Q: What does HSE06 give for the Ti-Nb-W-Al compound TiNbW2Al12 in Pmmm (+1% [100] uniaxial strain)?
A: The calculated band gap Eg is 0.00 eV.

Task: estimate the BEEF-vdW result for the Ta-Mo-W-Ni compound Ta6MoW4Ni in Imm2.
Answer: electronic density of states near the Fermi level (within about 0.4 eV) 0.766 states/eV per atom

Task: estimate the HSE06 result for AlB2-type PuB2 (+3% [0001] uniaxial strain) (remark: not the ground state).
Answer: calculated band gap Eg 0.00 eV

Task: estimate the HSE06 result for VZr4S6Se4 in P3m1 (remark: doubtful: it includes the strain energy of another functional's geometry).
Answer: formation energy -1.49 eV/atom

Q: What does SevenNet-l3i5 (machine-learned potential) give for mercury cadmium oxide (Hg2CdO3) in Cmc21 (remark: without LO-TO splitting)?
A: The highest-frequency Γ mode without LO–TO splitting is 457 cm-1.

Q: What does r2SCAN give for the Cr-Ru-Co compound CrRu3Co2 in Amm2?
A: The average volume per atom is 12.1 Å³/atom.

Q: What does LDA give for the Ti-Mo-In compound Ti3MoIn2 in Cmmm (remark: doubtful: it includes the strain energy of another functional's geometry)?
A: The formation energy is -0.24 eV/atom.

Q: What does PET-OMat-S (machine-learned potential) give for tantalum nickel silicide (TaNi3Si2) in C2/m?
A: The lowest optical-branch frequency at the BZ center (negative for an imaginary mode) is 34.59 cm-1.

Q: What does r2SCAN+D3(BJ) give for C4H12Cl2CuN20 in P4nc?
A: The average volume per atom is 9.9 Å³/atom.
When it is measured, the volume is 10.27 Å³/atom (294 K, diffraction).

Task: estimate the PBEsol result for Sc4PSeS2 in Imma (Imma-ordered, unlike-pair fraction 62%).
Answer: average volume per atom 18.1 Å³/atom

Task: estimate the r2SCAN result for the Nb-Ni compound NbNi8 in I4/mmm (+1.5% (100) biaxial strain).
Answer: electronic density of states near the Fermi level (within about 0.2 eV) 1.008 states/eV per atom, DOS spin polarization near EF -59.98 % and largest on-site spin moment 0.400 μ_B

Q: What does r2SCAN+D3(BJ) give for montroydite (HgO) in Pnma (-2.4% uniaxial strain along [010])?
A: The distance from oxygen to the furthest atom in its first coordination sphere is 2.069 Å and the avg. transverse strain εT is 0.559 %.

Q: What does PBEsol give for yttrium aluminum tantalum oxide (YAlTa2O8) in I-4 (remark: doubtful)?
A: The harmonic mean of the directional hole effective masses is 1.660 m₀.

Q: What does PET-MAD-S 1.6 (machine-learned potential) give for δ-TiH2 in Fm-3m (+2% [110] uniaxial strain) (remark: doubtful: the cells may differ in a second way, such as a distortion that only some of them made, so their differences needn't come from the stated change; without LO-TO splitting)?
A: The highest-frequency Γ mode without LO–TO splitting is 1337 cm-1.

Task: estimate the r2SCAN result for yttrium gallium nitride (Y5Ga3N8) in C222.
Answer: average volume per atom 13.0 Å³/atom

Q: What does HSE06 give for silver indium fluoride (Ag2InF5) in Cmcm (-1% (010) biaxial strain)?
A: The calculated min. direct gap is 3.039 eV.

Task: estimate the MS-B86bl result for orthorhombic ZnSiN2 in Pna21 (+1.5% shear strain between [001] and [100]).
Answer: harmonic mean of the directional hole effective masses 1.129 m₀

Q: What does r2SCAN give for titanium platinum nickel silicide (Ti3Pt2NiSi3) in P3m1 (-2% [11-20] uniaxial strain)?
A: The average volume per atom is 15.9 Å³/atom.

Task: estimate the B1WC result for C12H18Cd2Cl4N6Se2 in P-1.
Answer: calculated band gap Eg 3.77 eV

Task: estimate the PET-OMat-S (machine-learned potential) result for the V-Co compound V2Co3 in Cmcm (remark: without LO-TO splitting).
Answer: highest-frequency Γ mode without LO–TO splitting 283 cm-1

Task: estimate the r2SCAN result for Mn2Co2Nb2O9 in P1.
Answer: calculated Eg sampled on the k-grid (possibly larger than the full-zone gap, set to 0 when less than 0.1 eV) 1.20 eV

Q: What does rev-vdW-DF2 give for Zr2NbS3Te3 in P3m1?
A: The electronic density of states near the Fermi level (within about 0.2 eV) is 0.589 states/eV per atom.

Q: What does r2SCAN+rVV10 give for Ge3SbO4F3 in R3?
A: The harmonic mean of the directional hole effective masses is 2.024 m₀.

Q: What does r2SCAN give for copper tungsten silicide (Cu5WSi4) in P4/mmm?
A: The density is 7.904 g/cc, the mean NN distance is 2.492 Å, the lattice parameter a is 3.162 Å, the c is 12.90 Å and the mean first-shell distance ⟨R⟩ for the Cu site is 2.525 Å.